Simulation summary

VNbCSn (#187), (112̄0) surface plane, 4.7 Å thick layer / hybrid DFT (HSE06) / calculated bandgap: 0.00 eV
barium monosilicide (#62), (010) surface plane, 8.1 Å thick layer / DFT (r2SCAN) / calculated bandgap: 0.00 eV
RhZrSc₄ (#12) / BEEF-vdW / calculated bandgap: 0.00 eV
NbTi₂Ge₆, (001) slab, film thickness ca. 14 Å, {0001} surface in the underlying hexagonal setting, Hf substitution at the outermost Ti positions / DFT (r2SCAN) / calculated bandgap: 0.00 eV
MoV₃ (#63), (110) surface plane, 9.8 Å thick layer / HSEsol / calculated bandgap: 0.00 eV
TlSbO₄ (#65) / hybrid DFT (HSE06) / calculated bandgap: 1.16 eV
GaLa₅Se₄ (#87), (100) surface plane, 19.2 Å thick layer / hybrid DFT (HSE06) / calculated bandgap: 0.00 eV
blossite (copper pyrovanadate) / hybrid DFT (HSE06) (remark: not the ground state) / calculated bandgap: 3.11 eV [experiment: band gap 2.13 eV (powder, diffuse reflectance)]